DFT results

DFT-r2SCAN predicts that BaCa₂WN₄ in No. 31 has a magnitude of the Ca quadrupole coupling constant of 1.81 MHz, a Ca NQR frequency ν_NQR (highest line) of 0.373 MHz, an EFG Vzz (W) of 11.4 ×10²¹ V/m² and an EFG asymmetry parameter η at the W site of 0.14.
r²SCAN+rVV10 shifted to the HSE06 gap gives MgCl₂·4H₂O in No. 60 a photon energy at which the direct absorption coefficient reaches 1 μm⁻¹ of 7.07 eV, a calculated absorption onset relative to the band gap of 0.11 eV, a photon energy at which the direct absorption coefficient reaches 10 μm⁻¹ of 7.67 eV, an α at 589 nm (direct transitions only) of 0.00 per μm and a theoretical maximum power conversion efficiency of a 0.5 μm thick solar cell from direct absorption of 0.0 %.
r²SCAN+U+rVV10 predicts that TiVBr₆ in No. 162 has a CBM effective mass of 2.10 mₑ.
DFT-HSE06 predicts that Rb₂Na₂ThTe₄ in No. 12 has a calculated electronic band gap of 2.09 eV.
DFT-HSE06 gives Tl₂MnSnF₆ in No. 148 a calculated smallest direct band-gap energy Eg,dir of 3.35 eV and a calculated fundamental gap including spin–orbit effects of 3.00 eV.
DFT-r2SCAN gives HfIrAuZn in I-4m2 an unscreened free-carrier plasma energy ħω_p of 1.82 eV, a smallest eigenvalue of the unscreened plasma frequency tensor of 1.70 eV, a lowest plasmon energy of 14.29 eV, a fraction of incident sunlight absorbed by an opaque specimen of 43 %, a visible transmittance T_vis at a film thickness of 10 nm of 18 % and a width of the hyperbolic region of 0.00 eV.
DFT-r2SCAN predicts that ZrNb2Mn3 in P4/mmm has a real relative permittivity (n² − k²) at 633 nm of -0.09 and an ε2 at 633 nm of 18.
r²SCAN+rVV10 predicts that Y₈PtAs₃Te₄ in No. 166 has an average Bader charge of Y of 1.75 e, an average Bader charge of Pt of -2.47 e, an average Bader charge of As of -1.95 e and an average Bader charge of Te of -1.42 e.
DFT-r2SCAN predicts that YMgZn₂ in No. 194 has an average Bader volume per Y atom of 17.4 Å^3, an average Bader volume per Mg atom of 8.1 Å^3 and an average Bader volume per Zn atom of 27.4 Å^3.
DFT-HSE06 predicts that AgPd(BF4)F2 in P1 has a calculated electronic band gap of 3.07 eV.
DFT-r2SCAN gives Rb₂Np₃IrO₁₂ in No. 166 a formation energy from the elements of -2.52 eV per atom.
DFT-r2SCAN gives beta-Zr in Im-3m a V/N of 22.9 Å³ per atom. Measurements on Zr (Im-3m) find a volume of 23.72 Å³/atom (diffraction).
DFT-r2SCAN predicts that La2RuRh3Ge4 in P-4m2 has an interband ε2 at 3 eV of 9.5 and an interband ε2 at 5 eV of 9.6.
r²SCAN+rVV10 predicts that Ag₃SbSe₄ in No. 121 has an Ag-4d N(EF) per eV per Ag atom of 0.003, a Sb-5s N(EF) per eV per Sb atom of 0.00, a Sb-5p N(EF) per eV per Sb atom of 0.00 and a Se-4p N(EF) per eV per Se atom of 0.006.
DFT-r2SCAN gives Ba₄Pd₂Ag₅ in No. 10 an average Bader charge of Ba of 1.24 e, an average Bader charge of Pd of -0.89 e and an average Bader charge of Ag of -0.64 e.
DFT-r2SCAN predicts that KSrB₁₂ in No. 225 has a lightness in the CIE L*a*b* color space of 42, a colour parameter a* of -3, a CIELAB yellow-blue coordinate b* of -26 and a chroma C* of 26.